Q: What does rev-vdW-DF2 give for PbSnO2 in Pma2 (-1% biaxial strain in the (001) plane)?
A: The mean atomic volume is 18.5 A^3/atom.

Q: What does LDA give for rhombohedral Co₉MoTa₂ in R3m?
A: The mean atomic volume is 11.1 A^3/atom.

Task: estimate the PBE+D3(BJ) result for monoclinic Cl₆Mg₂Zn in C2/m.
Answer: mean atomic volume 21.8 A^3/atom

Task: estimate the Tersoff (force field) result for SiGe in Ama2 (-1% uniaxial strain along [010]).
Answer: mean atomic volume 21.2 A^3/atom

Task: estimate the GFN1-xTB (tight binding) result for tetragonal CoNi₂Si₆ in I4/mmm (remark: doubtful: it relaxed to a cell whose proportions differ from the given one's by over 8%).
Answer: mean atomic volume 14.6 A^3/atom

Q: What does PBEsol give for ThAs in Pm-3m?
A: The mean atomic volume is 23.4 A^3/atom.
Measurements on ThAs (Fm-3m) find a volume of 26.62 Å³/atom (diffraction).

Q: What does r2SCAN give for Ru2B3 in P63/mmc (+2% biaxial strain in the (10-10) plane)?
A: The mean atomic volume is 9.6 A^3/atom.
When unstrained Ru2B3 (P63/mmc) is measured, the volume is 9.36 Å³/atom (diffraction).

Q: What does PBE give for Al2AsSb in R3m?
A: The mean atomic volume is 26.8 A^3/atom.

Q: What does PBEsol give for C15b Laves phase Cu₄MgSn (at 16 GPa)?
A: The mean atomic volume is 12.8 A^3/atom.

Q: What does PBE give for tetragonal ordered MgSn₀.₅Si₀.₅N₂ in I4̄ (+0.8% uniaxial strain along [001])?
A: The mean atomic volume is 12.5 A^3/atom.

Q: What does PET-MAD-S 1.6 (machine-learned potential) give for tetragonal ordered Hf₀.₅Zr₀.₅O₂ in P4̄m2 (-0.75% biaxial strain in the (001) plane)?
A: The mean atomic volume is 11.1 A^3/atom.

Task: estimate the MACE-MPA-0 (machine-learned potential) result for TaN in P63/mmc.
Answer: mean atomic volume 10.8 A^3/atom
In the lab, it shows a volume of 9.89 Å³/atom (diffraction).

Task: estimate the PBEsol result for Nowotny–Juza lithium zinc nitride (+1.6% biaxial strain in the (110) plane).
Answer: mean atomic volume 9.8 A^3/atom
In the lab, unstrained LiZnN (F-43m) shows a volume of 9.67 Å³/atom (diffraction).

Task: estimate the WC result for TiNbN2 in Imma.
Answer: mean atomic volume 10.1 A^3/atom

Task: estimate the rev-vdW-DF2 result for cubic tungsten(VI) sulfide in Pm3̄m (-1.2% biaxial strain in the (111) plane).
Answer: mean atomic volume 25.2 A^3/atom

Q: What does PBE+U give for BaGd2MnO5 in P4/mbm?
A: The mean atomic volume is 14.9 A^3/atom.

Task: estimate the PBE result for AlTaO4 in Cmc21.
Answer: mean atomic volume 12.3 A^3/atom
Experimentally, AlTaO4 (C2/m) has a volume of 11.73 Å³/atom (diffraction).

Q: What does SevenNet-0 (machine-learned potential) give for orthorhombic Hf₂N₄NbTi in Cmmm (-0.5% biaxial strain in the (001) plane)?
A: The mean atomic volume is 11.1 A^3/atom.

Q: What does PBEsol give for tetragonal AgAlPtRu₂ in I4mm (+3% uniaxial strain along [110])?
A: The mean atomic volume is 14.4 A^3/atom.

Task: estimate the PBEsol result for monoclinic Co₃Fe₃Ni₄Pd₂ in Cm (+1.2% uniaxial strain along [100]).
Answer: mean atomic volume 11.4 A^3/atom

Task: estimate the PBEsol result for Co2RuPd2Si5 in P4mm.
Answer: mean atomic volume 12.2 A^3/atom

Task: estimate the PET-OMat-S (machine-learned potential) result for B2 AgZn.
Answer: mean atomic volume 16.1 A^3/atom
Measurements on it find a volume of 15.72 Å³/atom (diffraction).

Task: estimate the PET-MAD-S 1.6 (machine-learned potential) result for orthorhombic As₂S₄Sn in Pnma.
Answer: mean atomic volume 23.9 A^3/atom

Task: estimate the rSCAN result for rhombohedral ordered Mg₀.₅Hg₀.₅Se₀.₅Te₀.₅ in R3m.
Answer: mean atomic volume 31.0 A^3/atom

Task: estimate the PET-OMAD-S (machine-learned potential) result for orthorhombic InPPt₂ in Pmn2₁ (-2% uniaxial strain along [001]).
Answer: mean atomic volume 16.8 A^3/atom

Task: estimate the PBE result for 4H-carborundum (+1.2% biaxial strain in the (0001) plane).
Answer: mean atomic volume 10.7 A^3/atom
In experiments on unstrained SiC (R3m), the volume is 10.34 Å³/atom (diffraction).

Q: What does rev-vdW-DF2 give for cubic ruthenium tetraoxide (-2.4% biaxial strain in the (111) plane)?
A: The mean atomic volume is 14.8 A^3/atom.

Task: estimate the PBEsol result for orthorhombic ordered Ge₀.₅Si₀.₅O₂ in Cmmm (-1.2% uniaxial strain along [001]).
Answer: mean atomic volume 8.6 A^3/atom

Q: What does PET-OMat-S (machine-learned potential) give for rhombohedral B₆InSb₇ in R3m?
A: The mean atomic volume is 20.6 A^3/atom.

Q: What does LDA give for rhombohedral AlInSeTe₂ in R3m?
A: The mean atomic volume is 26.2 A^3/atom.

Task: estimate the PBEsol result for cubic silver metaantimonate in Pm3̄m.
Answer: mean atomic volume 12.2 A^3/atom
In the lab, AgSbO3 (Fd-3m) shows a volume of 13.44 Å³/atom (298 K, diffraction).

Task: estimate the r2SCAN result for rhombohedral ordered Si₀.₅Sn₀.₅ in R3m.
Answer: mean atomic volume 27.2 A^3/atom